ZrCl2 (R3m): theory against experiment

Volume. Calculations give 25.29 Å³/atom with PBE. Measurements give 21.33 Å³/atom (diffraction).